DFT results

A15 Nb3Au
functional: PBEsol
N(E) within ~0.2 eV of EF: 1.388 states/eV per atom

Al4PAs2Sb [P-4m2], on the lattice of Ga4PAs2Sb
functional: GFN1-xTB (tight binding)
remark: without LO-TO splitting
highest phonon wavenumber at q = 0 (without LO–TO splitting): 348 cm-1

LaLuP2 [R-3m]
functional: HSE06
calculated Eg: 0.00 eV

Zn3Cd3SeTe5 [P3m1, #156]
functional: PBEsol
G_VRH: 17.07 GPa
Hill-averaged Young's modulus: 45.52 GPa
c11: 66.97 GPa
c12: 34.91 GPa
c13: 29.75 GPa

KAuO2 [Cmcm, #63], +1.5% biaxial strain in the (001) plane
functional: optB88-vdW
mean atomic volume: 19.6 Å³ per atom
experiment: unstrained KAuO2 (Pmmm): volume = 15.75 Å³/atom (diffraction)

Pt3Pd3Ag3CdIn2 [Cmm2, #35]
functional: r2SCAN
bulk modulus B0: 148 GPa

Cu2CoSnS4 [I-42m, #121]
functional: HSE06
remark: not the ground state
magnetic moment: 0.38 μB per atom

ordered Ga0.75Al0.25Sb0.25As0.75 [Pmm2, #25]
functional: LDA
mean atomic volume: 23.6 Å³ per atom